HSE predicts that rhombohedral Cs$_2$Sr(TeO$_3$)$_2$ (R$\bar{3}$m, rhombohedral) has a calculated min. direct gap of 4.94 eV.

r²SCAN predicts that tetragonal ordered Ga$_2$Ge$_{0.5}$Si$_{0.5}$S (I$\bar{4}$, tetragonal) has a ρ of 4.23 g/cm3, a formation energy ΔE$_{cp}$ relative to the most competing phases of 31 meV per atom and an energy of cohesion of 3.58 eV/atom.

r²SCAN gives orthorhombic KNO$_2$F(NO$_3$) (Amm2, orthorhombic) a net spin moment of 0.00 μB per atom.

vdW-DF-cx gives TlI-type tin monosulfide a calculated min. direct gap of 0.52 eV. Measurements on SnS (orthorhombic, Pnma) find a smallest direct gap of 1.3 eV (bulk).

r2SCAN+rVV10 predicts that orthorhombic K₄HfWP₄ (I222) has a ΔH$_f$ of -0.59 eV/atom.

r²SCAN gives antiperovskite Ca3PbO (Pm-3m) a ρ of 5.04 g/cm3 and an energy of cohesion of 4.15 eV/atom.

r²SCAN predicts that orthorhombic LaCu$_3$Al$_2$ (Cmmm, orthorhombic) has an ω$_{log}$ (r2SCAN) of 16.7 meV and a r2SCAN product λ⟨ω²⟩ of EPC constant and mean square phonon frequency of 148 meV².

r²SCAN gives Na3As (P63/mmc) a calculated E$_{gap}$ of 0.68 eV.

r²SCAN predicts that NdNi₂As₂ (I4/mmm) (no spin) has a ρ of 8.23 g/cm3 and a DOS(E$_F$) of 0.369 per eV per atom.

r²SCAN gives Sc(ClO2)3 (R32) a volume per atom of 22.1 Å³ per atom.

HSE gives monoclinic AgPS$_3$ (C2/m, monoclinic) a calculated E$_{gap}$ of 2.34 eV.

r2SCAN with independent particles and HSE06's gap, where absorption reaches 1 per μm predicts that monoclinic barium dititanate (C2/m, monoclinic) (remark: by direct transitions alone, 0.59 eV above the indirect gap) has a photon energy at which the absorption coefficient reaches 1 μm⁻¹ of 3.97 eV.

optB86b-vdW predicts that orthorhombic CaPbBr$_4$ (P2$_1$2$_1$2, orthorhombic) has a net spin moment of 0.00 μB per atom.

r²SCAN gives monoclinic Ca$_5$Pd$_2$ (C2/c, monoclinic) a Fermi velocity of 3.76 10⁵ m/s.

GGA-PBE predicts that Li2Hg2In (I4mm) (wavelength: 250, thickness: 10) has a smallest eigenvalue of the plasma frequency tensor of 6.44 eV, a spectral reflectance at 250 nm of 68 %, a plasmonic quality factor −ε$_1$/ε$_2$ at 250 nm of 1.93, a color coordinate L* of 87, a redness (a*) of 1 and a CIE 1976 colour parameter b* of -4.

optB86b-vdW gives triclinic NbS$_2$ICl (P$\bar{1}$, triclinic) a calculated E$_{gap}$ of 1.30 eV.

a learned potential, on a structure that the potential relaxed and DFT didn't gives cubic Ca$_3$HgC (Pm$\bar{3}$m, cubic) a volume after relaxation with a machine-learning interatomic potential instead of DFT of 25.56 Å³ per atom, a MLIP formation energy (MLIP-relaxed structure, no DFT relaxation) of -0.073 eV/atom and a machine-learned force field energy above the hull of competing phases (MLFF-optimised geometry, not optimised by DFT) of 275 meV per atom.

r2SCAN, from the optical spectrum predicts that Li5H3 (P-3m1) has a Drude plasma energy ħω_p of 3.95 eV.

r2SCAN+rVV10 predicts that rocksalt yttrium antimonide has a volume per atom of 29.6 Å³ per atom. Experimentally, YSb (Fm-3m) has a volume of 29.28 Å³/atom (diffraction).

HSE gives monoclinic Hg$_3$Nb$_2$O$_2$F$_8$ (Cm, monoclinic) a calculated min. direct gap of 2.16 eV.

r2SCAN with spin-orbit coupling predicts that tetragonal ordered CdSn$_{0.5}$Si$_{0.5}$As$_2$ (I$\bar{4}$, tetragonal) has a CBM spin splitting (r2SCAN) of 0.000 meV, a r²SCAN VB-edge uniaxial spin fraction of 50 %, a r²SCAN spin-splitting energy ΔE at the VBM of 2 meV, a Δ$_{SO}$ (r2SCAN+SOC) of 0.302 eV and a r2SCAN Rashba coefficient α$_R$ at the CBM of 0.03 eV Å.

r²SCAN gives CsKAu (Pnma) a volume per atom of 43.3 Å³ per atom.

r2SCAN, of the electrons alone, at long wavelengths predicts that rhombohedral magnesium orthotellurate (R3, rhombohedral) has a refractive index of 1.797 and an optical anisotropy Δn of 0.008.

r²SCAN gives SrLuTcH6 (F-43m) a volume per atom of 10.5 Å³ per atom.